With GGA-PBEsol, we obtain for lillianite (Pb₃Bi₂S₆) a calculated bandgap energy of 0.59 eV.
In the lab, Cs2 Ge3 Mg1 Se8 (P212121) shows a volume of 30.95 Å³/atom (293 K, diffraction). Calculations on Cs2 Ge3 Mg1 Se8 (#19) with vdW-DF3-opt2 yield a volume per atom of 30.4 A^3/atom.
With an optimally tuned hybrid with spin-orbit coupling, we obtain for Ag2 K1 P1 S4 (#121) (geometry: r2SCAN) a calculated smallest direct gap of 3.39 eV.
In the lab, V2O3 (R-3c) shows a bulk modulus of 171 GPa (karelianite, isothermal, pressure derivative assumed 4, high-pressure XRD). With optB86b-vdW, we obtain for corundum-type vanadium sesquioxide (#167) a K0 of 215 GPa.
In experiments on Cu2MnAl (Fm-3m), a = 5.937 Å (L2_1 Heusler). With vdW-DF-cx, we obtain for Cu₂MnAl Heusler alloy a lattice parameter along the a axis of 5.869 Å.
Experiment gives Mo (Im-3m) a = 3.147 Å (bcc, 298 K). Calculations on molybdenum with vdW-DF2 yield a lattice parameter along the a axis of 3.227 Å.
Calculations on barium chromate(V) (#166) with PBE0 yield a calculated bandgap energy of 2.97 eV.
In the lab, CaWO4 (I41/a) shows a volume of 13.03 Å³/atom (diffraction). Calculations on CaWO4 (I41/a) with vdW-DF2 yield a volume per atom of 13.9 A^3/atom.
In experiments on Cs3Bi2I6Cl3 (P-3m1), a = 8.244, c = 10.034 Å (trigonal layered <111> halide perovskite, 300 K, synchrotron powder XRD refinement). With r²SCAN, we obtain for Cs3Bi2I6Cl3 (P-3m1) a lattice parameter along the a axis of 8.342 Å and a lattice constant c of 10.123 Å.
When B4C (R-3m) is measured, the formation enthalpy is -71.1 kJ/mol (298.15 K). Calculations on rhombohedral boron carbide with vdW-DF2 yield an enthalpy of formation of -0.06 eV atom⁻¹.
Measurements on AlN (F-43m) find a zone-centre TO phonon of 655 cm⁻¹ (zincblende). Calculations on cubic aluminum nitride (#216) with SCAN yield a zone-centre transverse optical phonon frequency of 670 cm⁻¹.
Experimentally, NiTe2 (P-3m1) has a = 3.86, c = 5.3 Å (CdI2 type (C6)). Calculations on melonite (nickel ditelluride) with RPBE yield a lattice parameter along the a axis of 3.923 Å and a lattice constant c of 5.508 Å.
With LAK, we obtain for Mo3 Ni2 O8 (#186) a calculated smallest direct gap of 1.62 eV.
As measured, SrS (Fm-3m) has a formation enthalpy of -473 kJ/mol (298 K, thermochemical tables). Calculations on rock-salt strontium sulfide (#225) with RPBE yield an enthalpy of formation of -2.09 eV atom⁻¹.
With rVV10, we obtain for chalcopyrite ZnSnAs2 (I-42d) a c33 of 78.7 GPa, a c44 of 37.9 GPa and a c66 of 38.1 GPa.
In experiments on Rb2CO3 (P21/c), the volume is 17.98 Å³/atom (diffraction). With HSE, we obtain for rubidium carbonate (#14) a volume per atom of 18.8 A^3/atom.
When VPt2 (Immm) is measured, the volume is 14.39 Å³/atom (diffraction). With r²SCAN, we obtain for MoPt2-type VPt2 (Immm) a volume per atom of 14.6 A^3/atom.
With BLYP, we obtain for manganese metasilicate clinopyroxene a calculated bandgap energy of 2.28 eV.
In the lab, AgNbO3 (Pbcm) shows a band gap of 2.8 eV (polycrystal, UV-vis absorption). Calculations on orthorhombic perovskite silver niobate (#57) (geometry: r2SCAN) with DD-RSH-CAM with spin-orbit coupling yield a calculated bandgap energy of 3.91 eV.
As measured, W (Im-3m) has a = 3.158 Å (bcc, 298 K). With OFR2, we obtain for tungsten a lattice parameter along the a axis of 3.155 Å.
When TmNi2B2C (I4/mmm) is measured, a = 3.49, c = 10.628 Å (5 K, 11B-enriched, neutron powder diffraction). Calculations on thulium nickel borocarbide (#139) with BEEF-vdW yield a lattice parameter along the a axis of 3.508 Å and a lattice constant c of 10.514 Å.
Calculations on thallium bismuth telluride (#166) with HSE06+D3 yield an enthalpy of formation of -0.31 eV atom⁻¹.
Calculations on As1 S2 Tl1 (#14) with GGA-PBEsol yield an enthalpy of formation of -0.25 eV atom⁻¹.
In experiments on LiGaSe2 (Pna21), the volume is 22.98 Å³/atom (diffraction). With SCAN, we obtain for lithium gallium selenide (#33) a volume per atom of 23.3 A^3/atom.